Computed values

PBE gives monoclinic RuCuAl4 [P2_1/m] (ε_[001] = +1.5%, uniaxial) a calculated band gap of 0.00 eV.
MACE-MPA-0 (machine-learned potential) gives Ni2CuSn [Fm-3m] a volume of 13.3 Å³ per atom. In the lab, it shows a volume of 13.05 Å³/atom (diffraction).
LDA predicts that monoclinic W2SnMoSe4Te4 [Cm] has a calculated band gap of 0.00 eV.
PBE gives Si3Sn [P-4m2] (-0.8% biaxial strain in the (001) plane) a lowest optical phonon at the zone centre (negative if imaginary) of 96.30 cm⁻¹.
MACE-MPA-0 (machine-learned potential) gives tetragonal Ba3CaSb2O [P4/mmm] a volume of 42.4 Å³ per atom.
r2SCAN predicts that cubic Mn2Os2O7 [Fd-3m] has a largest spin moment on one atom of 4.530 μB.
WC gives orthorhombic LiLaVAs2 [Pmmm] (spin-paired calculation) a density of states within about 0.4 eV of the Fermi level of 0.910 states/eV per atom.
PBE+D3(BJ) predicts that monoclinic ScTaCl8 [P2] ((001) biaxial strain, ε = +2%) has a lowest optical phonon at the zone centre (negative if imaginary) of 38.95 cm⁻¹ and a mean electronic relative permittivity of 3.411.
PBE gives rock-salt KI a calculated smallest direct gap of 3.876 eV. In experiments on KI (Fm-3m), the band gap is 6.3 eV (direct).
HSE06@PBE gives a 2D sheet of GeSb2Te4 (remark: doubtful: the step to a band edge, which was taken from another method's bands, may not hold here) a calculated band gap of 1.08 eV.
PBE predicts that rhombohedral CuInO2 [R3m] (ε_[11-20] = +1.5%, uniaxial) has a mean transverse strain of -1.050 %.
MACE-MPA-0 (machine-learned potential) predicts that rhombohedral Ni3Ag3Sn2 [R3m] (external pressure of 20 GPa) has a volume of 14.2 Å³ per atom.